Computed values

According to r2SCAN, Zn substituting for Pd (site 1 of 2) in D022 TaPd3 (I4/mmm) (1 in 27) has a density of electronic states g(E) within roughly 0.4 eV on either side of the Fermi level of 0.379 states/eV per atom.
According to HSE06, Pb substituting for In in InAl5As3Sb3 (P3m1) (1 in 4) has a computed electronic gap between occupied and empty levels of 0.000 eV.
At the r2SCAN+rVV10 level, a (11-20) slab of Cs5CuBi2 (R-3m) (16.1 Å slab) shows an ionization energy of 2.20 eV.
According to WC, a (11-20) slab of ScIn2AlN4 (R3m) (6.3 Å slab) has a work function φ of 4.44 eV.
According to r2SCAN, Ca2CrN3 (P-1) has a computed VBM–CBM gap of 1.01 eV.
At the DD-r2SCANH level, Sc2GaAl5N8 (Cm) shows a computed widest band gap in the vicinity of the Fermi level of 5.479 eV and a computed electronic gap between occupied and empty levels of 5.479 eV.
According to LDA, InAlAs2 (P3m1) has a computed VBM–CBM gap of 0.40 eV.
At the r2SCAN level, Rh4Sn3Sb (Pm) shows a density of electronic states g(E) within roughly 0.4 eV on either side of the Fermi level of 0.408 states/eV per atom.
At the PBEsol level, a K-on-Cs substitution (KCs) in CsYMnBr6 (P312) (1 of 6 replaced) shows a total spin moment per cell of 30 μ_B and a maximum atom-resolved spin moment of 4.473 μ_B.
At the optB88-vdW level, a Cu-on-Au substitution (CuAu) in Zr2PdAu (P4/mmm) (1 of 8 replaced) shows a density of electronic states g(E) within roughly 0.4 eV on either side of the Fermi level of 0.997 states/eV per atom.
According to rev-vdW-DF2, a Br-on-Te substitution (BrTe) (6-fold site) in Te4O9 (R-3) (1 of 8 replaced) has a total spin moment per cell of 0.991 μ_B and a maximum atom-resolved spin moment of 0.135 μ_B.
At the SOGGA level, a sheet of W2ReS5Se (Cm) (thickness of 2 layers) shows a density of electronic states g(E) within roughly 0.2 eV on either side of the Fermi level of 0.440 states/eV per atom.
At the BLYP level, a neutral Li-on-Hf antisite (LiHf) in Cs2Li2HfSe4 (C222) (36 atoms per supercell, pure elements as reference) (remark: doubtful: it includes the strain energy of another functional's geometry) shows a defect formation enthalpy ΔH_f of 5.01 eV.
At the HSEsol level, a (010) slab of MgCdO2 (Pmmn) (9.0 Å slab) shows a conduction band minimum below the vacuum level of 3.13 eV.
At the PBEsol level, Pd substituting for Zr in rock-salt ZrN (Fm-3m) (1 in 16) shows a density of electronic states g(E) within roughly 0.4 eV on either side of the Fermi level of 0.319 states/eV per atom.
At the mBEEF level, a Sn-on-Sb substitution (SnSb) (6-fold site) in indium(III) antimonide-IV (Cmcm) (1 of 12 replaced) (remark: doubtful: it includes the strain energy of another functional's geometry) shows a substitution energy E_sub of 0.27 eV.
At the TASK level, a (110) slab of CsCl-type thorium monoselenide (10.2 Å slab) shows a work function φ of 0.87 eV.
At the BEEF-vdW level, WSnTe4 (P1) shows a computed VBM–CBM gap of 0.00 eV.
At the HISS level, a (101) slab of Sr3Ti2O6 (I4/mmm) (11.5 Å slab) (remark: doubtful: it includes the strain energy of another functional's geometry) shows a γ_surf of 1.03 J m⁻².
According to LDA, a (11-20) slab of MgHgZn2S4 (R3m) (9.8 Å slab) (remark: doubtful: it includes the strain energy of another functional's geometry) has a γ_surf of 0.56 J m⁻².
At the PBEsol level, Sr2Zn6In (P-3m1) shows a K_0 of 52 GPa.
At the PET-MAD-S 1.6 (machine-learned potential) level, La2Pt2In (P4/mbm) (remark: without LO-TO splitting) shows a highest Γ-point phonon frequency of 153 cm^-1.
At the r2SCAN+rVV10 level, FePd2O6 (P-31m) shows a maximum atom-resolved spin moment of 3.462 μ_B.
At the PBEsol+DMFT level, inverse Heusler Fe2CoSi (F-43m) shows a largest screened d-shell local moment in the paramagnetic phase of 2.435 μ_B and a highest instantaneous on-site magnetic moment of the d electrons of 2.671 μ_B.
At the r2SCAN+SOC level, a sheet of In2S2Se shows a conduction band minimum below the vacuum level of 5.81 eV.
At the HSE06 level, Cd5Se3Te2 (Imm2) shows a computed VBM–CBM gap of 1.16 eV. Experiment gives CdSe0.6Te0.4 (hexagonal, P63mc) a band gap of 1.55 eV (film, optical absorption).
According to TM, an Al-on-Pt substitution (AlPt) (site 1 of 3) in Zr3Pt4 (R-3) (1 of 16 replaced) (remark: doubtful: it includes the strain energy of another functional's geometry) has a substitution energy E_sub of 1.28 eV.
At the SevenNet-l3i5 (machine-learned potential) level, the (001) surface of TaNi6Cu5 (P2/m) (18.4 Å film) shows a γ_surf of 1.39 J m⁻².
According to HSE06, a Ge-on-As substitution (GeAs) (next to 3 Au and 6 Ca) in CaAuAs (P31m) (1 of 9 replaced) (remark: doubtful: it includes the strain energy of another functional's geometry) has a substitution energy E_sub of 1.16 eV.
According to sX-LDA, a (11-20) slab of Na2ZrTeO6 (R-3) (8.3 Å slab) has a computed VBM–CBM gap of 3.46 eV.
According to SevenNet-0 (machine-learned potential), IrNi (I41/amd) (remark: without LO-TO splitting) has a highest Γ-point phonon frequency of 209 cm^-1.
At the HSE06 level, a (11-20) slab of MgCu2Se2 (R-3m) (11.7 Å slab) shows a mean distance to the closest neighbouring atom of 2.477 Å, a film thickness t from the outermost nuclear positions of 10.37 Å and a smallest interatomic separation of 2.405 Å.